Simulation summary

With PBE0, we obtain for CsCl-type CaO a static dielectric constant ε_0 of 52. In experiments on CaO (Fm-3m), the static permittivity is 11.96.
Calculations on Ag4GeO4 [P4_2/n, #86] with HSE06 yield a calculated E_g^dir of 1.97 eV.
With r²SCAN+U, we obtain for RbMnIO6 [P312, #149] a ρ_calc of 4.28 g/cm^3 and an energy above the lowest-energy combination of other phases of -31 meV per atom.
Calculations on Na4MgSi2Se6 [C2, #5] with r²SCAN yield a r2SCAN phonon thermal conductivity in the a direction at room temperature from Boltzmann transport theory of 1.35 W/mK, a r2SCAN lattice thermal conductivity κ_L in the b direction at room temperature from the phonon Boltzmann equation of 1.08 W/mK, a c-axis lattice thermal conductivity at room temperature from the Boltzmann transport equation with r2SCAN of 0.93 W/mK, a phonon mean free path at 50% cumulative lattice thermal conductivity at room temperature (BTE, r2SCAN) of 13.9 nm, a directionally averaged lattice thermal conductivity κ_l at room temperature for a monoisotopic composition (Peierls–Boltzmann equation, r2SCAN) of 1.12 W/mK and a 4ph scattering rate Γ_4ph normalised by the total rate for heat-carrying modes at room temperature (BTE with r2SCAN force constants) of 11.0 %.
With r²SCAN, we obtain for BiInO4 [P21/c] a ρ_calc of 8.01 g/cm^3, an energy above the lowest-energy combination of other phases of 23 meV per atom and a cohesive energy (E_coh) of 3.98 eV per atom.
Calculations on cubic perovskite KNbO3 with HSE06, on the structure from B3LYP, of the electrons alone, at long wavelengths yield a n (HSE06) of 2.289 and a Δn (HSE06) of 0.000. In the lab, KNbO3 (Amm2) shows a refractive index of 2.3. In the lab, KNbO3 (orthorhombic, Amm2) shows a size of the birefringence of 0.1323 (single crystal, at 1064 nm).
Calculations on W17O47 [P2/m, #10] with HSE06 yield a highest magnetic moment on any atom of 0.27 μ_B and a μ_0M of 0.03 T.
Calculations on Pr5Si4 [P41212] with r²SCAN (remark: 4f moments left out) yield a highest magnetic moment on any atom of 0.25 μ_B, a μ_0M of 0.09 T and an abs((N_↑ − N_↓)/(N_↑ + N_↓)) at E_F of 21 %.
Calculations on Bi4ZnO9 [P2/c] with r²SCAN yield an E_form of -1.1 eV per atom.
With r²SCAN, we obtain for VB3 [C2/m, #12] an E_form of -0.5 eV per atom.
With r²SCAN, we obtain for Sr3Ir [Pnma, #62] an average volume per atom of 36 Å3/atom.
With r²SCAN, we obtain for CsCl-type CaHg [Pm-3m, #221] a bulk modulus of 42 GPa.
Calculations on AlSiCN [Pmn21] with r²SCAN yield an ε_∞ of 5.37, a lowest optical phonon frequency at Γ of 252 cm^-1, a frequency of the highest optical mode at the Γ point (LO–TO splitting included) of 984 cm^-1 and a mean infrared-active phonon frequency of 700 cm^-1.
With r²SCAN+rVV10, we obtain for an ordered ZnSnSb0.5As1.5(30-1) slab [C2, #5] a γ_surf of 0.8 J/m^2.
Calculations on TbCu2In [Fm-3m, #225] with PBEsol yield a ρ_calc of 9.52 g/cm^3, an energy above the lowest-energy combination of other phases of 27 meV per atom and a total DOS at the Fermi energy of 0.34 per eV per atom.
With Boltzmann equation in the hybrid HSE06, we obtain for ordered Ga0.75Al0.25N [Pm, #6] a coherence (tunnelling) conductivity normalised to total κ_L at room temperature (HSE06 + BTE) of 0.05 %, a max/min LTC anisotropy at room temperature (DFT-HSE06 + BTE) of 1.30, a HSE06-BTE phonon thermal conductivity at room temperature, minimised over all directions of 128.69 W/mK, a phonon ⟨Γ/ω⟩ at room temperature (HSE06, BTE) of 0.30 %, an orientationally averaged κ_ph at room temperature from the BTE with HSE06 force constants of 143.63 W/mK and a κ_l,avg (HSE06, T = 300 K, grain size 50 nm) of 23.5 W/mK.